DFT results

| compound | symmetry | case | method | remark | result | experiment |
|---|---|---|---|---|---|---|
| LuAl2 | Fd-3m | in the unit cell of YAl2 | DFT (PBEsol) | - | electron-phonon coupling constant λ 0.406; electrons' mean free path at 300 K 6.183 nm | - |
| Hf2Ni | I4/mcm | - | DFT (PBEsol) | - | density of states within about 0.2 eV of the Fermi level 0.976 states/eV per atom; Drude plasma energy (mean over directions) 2.307 eV; Drude plasma energy (in the basal plane) 2.256 eV; Drude plasma energy (along c) 2.405 eV; resistivity times mean free path, ρλ (mean over directions) 20.08 10⁻¹⁶ Ω m²; resistivity times mean free path, ρλ (in the basal plane) 20.39 10⁻¹⁶ Ω m² | - |
| Hf2Ge | I4/mcm | +2.4% biaxial strain parallel to (001), zero out-of-plane strain | DFT (PBEsol) | doubtful | phonon-limited resistivity at 300 K 30.0 μΩ cm | unstrained Hf2Ge (I4/mcm): resistivity = 40 μΩ cm (polycrystal, 293 K, four-probe) |
| gallium antimonide (GaSb) | - | uniaxially strained by +1% along [001] | r2SCAN+rVV10 | - | volume 28.6 Å³/atom | - |
| SrZn2Sb2 | P-3m1 | +1.5% (0001) biaxial strain | DFT (PBEsol) | - | energy relative to the unstrained cell 3.767 meV/atom; mean in-plane stress, positive in tension 1.484 GPa | - |
| ordered Mg0.5Zn0.5O | P3m1 | +0.75% (0001) biaxial strain | DFT-LDA | - | volume 11.7 Å³/atom | - |
| GaCu | P3m1 | - | PET-OMAD-S (machine-learned potential) | - | energy of formation 0.03 eV/atom | - |
| TaAs2 | C2/m | - | DFT (PBEsol) | - | volume 17.7 Å³/atom | - |
| TiCu | P4/mmm | in the unit cell of MoCu | DFT (PBE) | - | net moment 0.00 μB/atom | - |
| NbRuNiAl | P4mm | - | DFT (PBEsol) | - | density of states within about 0.2 eV of the Fermi level 0.858 states/eV per atom; mean Fermi velocity 3.443 10⁵ m/s; shear modulus (Hill average) 65.61 GPa; Young's modulus (Hill average) 177.7 GPa; elastic constant C11 263.4 GPa; elastic constant C12 153.7 GPa | - |
| BPSe4 | I-4 | - | DFT (PBEsol) | - | elastic Debye temperature 249.8 K | - |
| K2PdC2 | P-3m1 | [0001] axis strained by +1.5%, remaining dimensions unchanged | GLLB-SC | doubtful | hole mass (harmonic mean over directions) 0.878 m_e | - |